| crystal | space group | case | measured | functional | remark | result |
|---|---|---|---|---|---|---|
| rhombohedral SrCaPBr | R3m | - | - | mBEEF | - | cell volume per atom 30.3 Å^3/atom |
| cubic La₃CSb | Pm3̄m | - | - | MS1 | - | cell volume per atom 27.6 Å^3/atom |
| tetragonal Li₂TlGaTe₄ | I4̄ | -1% strain applied along the [001] axis | - | PBEsol+D3 | - | cell volume per atom 30.4 Å^3/atom |
| CsCl-type ruthenium aluminide | - | -4.5% strain applied along the [111] axis | unstrained RuAl (Pm-3m): resistivity = 14.3 μΩ cm (polycrystal, 300 K, van der Pauw) | DFT (r2SCAN) | - | resistivity ρ at 300 K 6.8 uOhm cm |
| CaSr3Zn2 | P4mm | - | - | HISS | - | calculated band gap 0.00 eV |
| monoclinic NbOCl₂Br | C2/m | - | - | r2SCAN+D3(BJ) | doubtful | direction-averaged hole mass m_h (harmonic mean) 3.227 mₑ |
| tetragonal Sr₂Pd | I4/mmm | - | - | DFT (PBEsol) | - | c44 10.12 GPa; Drude plasma energy ħω_p averaged over directions 3.024 eV; Drude ħω_p (ab-plane component) 2.737 eV; free-carrier plasma energy in the c direction 3.529 eV; orientation-averaged ρλ product 27.83 10⁻¹⁶ Ω m²; basal-plane resistivity scaling figure of merit (ρ_0λ) 32.27 10⁻¹⁶ Ω m² |
| cubic Ga₄Bi₃Sb | P4̄3m | - | - | DFT (PBEsol) | - | cell volume per atom 30.9 Å^3/atom |
| tetragonal MnFe₂Al₃ | P4/mmm | under 8 GPa | - | PBEsol+SOC | - | calculated band gap 0.00 eV |
| orthorhombic yttrium orthoaluminate (YAlO₃) | Imma | -3% strain applied along the [100] axis | - | DD-r2SCANH+SOC | - | calculated min. direct gap 7.238 eV |
| monoclinic SrCaBi₄O₈ | Cm | +1.2% isotropic strain within the (100) plane | - | r2SCAN+D4 | - | cell volume per atom 17.9 Å^3/atom |
| hexagonal lithium phosphide | - | - | - | DFT (PBEsol) | - | lowest zone-centre optic mode frequency (negative when imaginary) 127.4 cm^-1; Tr(κ_L)/3 at 300 K 3.186 W/m-K; lattice thermal conductivity κ_⊥ (normal to c) at 300 K 3.241 W/m-K; lattice thermal conductivity κ_L along c at 300 K 3.076 W/m-K; κ_l,avg (300 K, no isotope scattering) 3.206 W/m-K |
| YGa4AlN6 | P3m1 | - | - | DFT (LDA) | - | E_f -1.03 eV atom⁻¹ |
| ScZnRhO4 | Imma | +1.5% biaxial strain in the (100) plane, other dimensions held | - | DFT (r2SCAN) | - | ΔE vs. the undeformed cell 6.005 meV atom⁻¹; mean in-plane stress (negative in compression) 5.479 GPa |
| orthorhombic CaFeOS | Cmc2₁ | - | - | DFT (r2SCAN) | - | magnetic moment 0.00 μB/atom |
| K2SnNbO6 | Fm-3m | - | - | DFT (LDA) | - | density of states N(E) averaged over approximately E_F ± 0.2 eV 0.481 states/eV per atom |
| orthorhombic ordered Mg₀.₂₅Zn₀.₇₅O | Amm2 | - | - | DFT (PBEsol) | - | E_f -1.75 eV atom⁻¹ |
| monoclinic bismuth selenobromide (BiSeBr) | P2₁/m | shear strain of +1.12% between the [010] and [100] directions | - | DFT (LDA) | - | lowest zone-centre optic mode frequency (negative when imaginary) 28.94 cm^-1 |
| tetragonal BaAuSn₃ | I4mm | - | - | hybrid DFT (HSE06) | - | calculated band gap 0.00 eV |
| orthorhombic molybdenum diphosphide (MoP₂) | Cmc2₁ | +1% isotropic strain within the (100) plane | - | DFT (PBEsol) | without LO-TO splitting | maximum zone-center phonon frequency (no LO-TO splitting) 515 cm^-1 |
| trigonal CoCuSn₂ | P3̄m1 | - | - | DFT (r2SCAN) | - | a-axis lattice constant 3.997 Å; cell length c 5.079 Å; ρ 8.506 g/cm^3; nearest-neighbor distance averaged over all atoms 2.560 Å |
| rhombohedral Hg₃ZnSTe₃ | R3m | - | - | r2SCAN0 | - | calculated min. direct gap 1.334 eV |
| Cs2Ag2ZnHgSe4 | C222 | - | - | DFT (r2SCAN) | - | cell volume per atom 28.4 Å^3/atom |
| Y2PdGe | Amm2 | - | - | MACE-MPA-0 (machine-learned potential) | - | cell volume per atom 23.1 Å^3/atom |